Simulation summary

SnGeSe₂ [Pmn2₁] | rVV10 (remark: without LO-TO splitting) | highest Γ-point phonon frequency 202 cm⁻¹
IrNb₃Si₄ [Pm] | PET-OMat-S (machine-learned potential) (remark: without LO-TO splitting) | highest Γ-point phonon frequency 407 cm⁻¹
PtSn₂S₄Se₂, two-dimensional (2D) nanosheet | GGA-PBE (remark: without LO-TO splitting) | highest Γ-point phonon frequency 314 cm⁻¹
RhLi [P-6m2], -3% biaxial strain in the (0001) plane, other dimensions held | DFT-LDA (remark: without LO-TO splitting) | highest Γ-point phonon frequency 491 cm⁻¹
ZrGe2S2O4 [P1] | SevenNet-l3i5 (machine-learned potential) (remark: without LO-TO splitting) | highest Γ-point phonon frequency 788 cm⁻¹
Ti₂CoZnCa₆O₁₂ [R32] | SevenNet-l3i5 (machine-learned potential) (remark: without LO-TO splitting) | highest Γ-point phonon frequency 665 cm⁻¹
ZrBaTe₃ [Pnma] | PET-OMAD-S (machine-learned potential) (remark: without LO-TO splitting) | highest Γ-point phonon frequency 208 cm⁻¹
PtGe₃Se₃Te [P4/mmm] | MACE-MPA-0 (machine-learned potential) (remark: without LO-TO splitting) | highest Γ-point phonon frequency 133 cm⁻¹
Sn₆NiCo₂ [P-3m1] | SevenNet-0 (machine-learned potential) (remark: without LO-TO splitting) | highest Γ-point phonon frequency 160 cm⁻¹
Ga₂TeSe, two-dimensional (2D) nanosheet | GGA-PBE (remark: without LO-TO splitting) | highest Γ-point phonon frequency 279 cm⁻¹
cubic aluminum phosphide, +1.6% uniaxial strain along [110] | r2SCAN meta-GGA (remark: without LO-TO splitting) | highest Γ-point phonon frequency 438 cm⁻¹ [observed: unstrained AlP (F-43m): zone-centre TO phonon = 54.6 meV (300 K)]
Al₂InAs₃ [I-4m2] | PET-MAD-S 1.6+D3(BJ) (machine-learned potential) (remark: without LO-TO splitting) | highest Γ-point phonon frequency 381 cm⁻¹
SbAl₅PAs₅ [Cm] | GFN1-xTB (tight binding) (remark: without LO-TO splitting) | highest Γ-point phonon frequency 454 cm⁻¹
Li3N [P6/mmm], -0.5% biaxial strain in the (0001) plane | GGA-PBEsol (remark: without LO-TO splitting) | highest Γ-point phonon frequency 685 cm⁻¹
chalcopyrite copper indium diselenide [I-42d], +0.75% biaxial strain in the (001) plane | GGA-PBEsol (remark: without LO-TO splitting) | highest Γ-point phonon frequency 208 cm⁻¹ [observed: unstrained CuInSe2 (I-42d): highest zone-centre phonon = 212 cm⁻¹ (unpolarised far-infrared reflectivity)]
ZrWS₄ [P-6m2] | GFN1-xTB (tight binding) (remark: doubtful: it relaxed to a cell whose proportions differ from the given one's by over 8%; without LO-TO splitting) | highest Γ-point phonon frequency 391 cm⁻¹